Computed values

1. Bi$_{2}$In$_{2}$Ni$_{3}$(0 0 1) surface (#12), 5.2 Å film: BLYP work function Φ 3.76 eV
2. AsNb$_{2}$P(0 1 0) surface (#44), 6.8 Å film: PBEsol work function Φ 4.68 eV
3. GePd$_{2}$Sn(1 0 0) surface (#31), 3.6 Å film: PBEsol work function Φ 4.47 eV
4. Pd (palladium), (1 1 1) surface plane, 4.5 Å film: r2SCAN work function Φ 5.21 eV [lab value: work function = 5.67 eV ((111) face, from a review of measurements)]
5. B27-titanium monoboride(0 1 0) surface, 6.1 Å film: r2SCAN work function Φ 3.91 eV
6. HfTe$_{4}$Ti, $\mathrm{v_{Te}}^{0}$ defect (next to 2 Hf and 1 Ti) in a sheet, 36-atom cell: PBEsol work function Φ 4.75 eV
7. CsCl-type CoHf(1 1 0) surface, 13.2 Å film: PBE (remark: not the ground state; doubtful) work function Φ 4.03 eV
8. MoNTi(11$\bar{2}$0) surface (#156), 4.5 Å film: PBEsol work function Φ 3.36 eV
9. LaCu2In (Fm-3m), (110) surface, 9.6 Å film: r2SCAN work function Φ 2.95 eV
10. Mo$_{2}$Si$_{10}$W$_{3}$(0 0 1) surface (#69), 11.3 Å film: r2SCAN work function Φ 4.15 eV
11. NbW(0 1 0) surface (#65), 15.9 Å film: PBEsol work function Φ 4.87 eV
12. B2 TiCo (Pm-3m), (110) surface, 10.5 Å film: r2SCAN (remark: doubtful) work function Φ 4.16 eV
13. β-mercury(1 0 1) surface, 12.5 Å film: PBE work function Φ 4.37 eV [lab value: Hg (solid, R-3m): work function = 4.43 eV (polycrystal, 173 K)]
14. InPb(11$\bar{2}$0) surface (#166), 7.0 Å film: RPBE work function Φ 3.44 eV
15. BaMg2Tl (Fm-3m), (110) surface, 8.1 Å film: PBEsol work function Φ 3.13 eV
16. Br$_{8}$Cd$_{2}$CoFe, isolated sheet: r2SCAN (remark: doubtful: the cell isn't fully relaxed) work function Φ 5.82 eV
17. NiSi (nickel monosilicide) (#59), (1 1 0) surface plane, 8.9 Å film: PW91 work function Φ 4.81 eV [lab value: NiSi (Pnma): work function = 4.7 eV]
18. CHfNZr(11$\bar{2}$0) surface (#160), 4.9 Å film: vdW-DF work function Φ 3.05 eV
19. RuPd2NiGe2 (P-4m2), (001) surface, 19.2 Å film: r2SCAN work function Φ 4.72 eV
20. PtCoO2 (R-3m), (11-20) surface, 7.0 Å film: PBEsol work function Φ 4.62 eV
21. Ni$_{2}$S$_{2}$Tl(1 0 1) surface (#139), 10.7 Å film: r2SCAN work function Φ 4.93 eV
22. AlBiS$_{3}$ (#156), isolated sheet, 3 layers: PBE+D3(BJ) (remark: doubtful) work function Φ 3.72 eV
23. Mo$_{3}$W$_{2}$(1 0 0) surface (#12), 19.2 Å film: PBEsol work function Φ 4.18 eV
24. Ba$_{2}$K$_{5}$Sb$_{3}$, (100) slab, about 9 Å thick (on the ordered crystal's own axes), with Rb for the outermost K: r2SCAN (remark: doubtful) work function Φ 2.31 eV
25. B33 NiZr(0 1 0) surface, 9.9 Å film: PBEsol work function Φ 3.63 eV
26. Bi$_{2}$GeS$_{2}$Te$_{2}$, $\mathrm{Cl_{S}}$ defect (6-fold site) in a sheet, 1 in 8: PBE (remark: doubtful) work function Φ 4.75 eV
27. AgCuInSn(11$\bar{2}$0) surface (#156), 6.4 Å film: revPBE work function Φ 4.06 eV
28. AuInSn(0001) surface (#166), 15.3 Å film: PBEsol work function Φ 4.18 eV
29. As$_{4}$HfMo(0 1 0) surface (#8), 10.1 Å film: PBEsol work function Φ 4.50 eV
30. rutile-type ruthenium(IV) oxide(0 0 1) surface, 9.3 Å film: PBEsol work function Φ 4.40 eV [lab value: RuO2 (tetragonal, P42/mnm): work function = 5.2 eV]
31. Al$_{2}$NiPt(1 0 0) surface (#139), 4.1 Å film: r2SCAN work function Φ 4.85 eV
32. SSeTi (#156), isolated sheet, 3 layers: r2SCAN (remark: doubtful) work function Φ 5.64 eV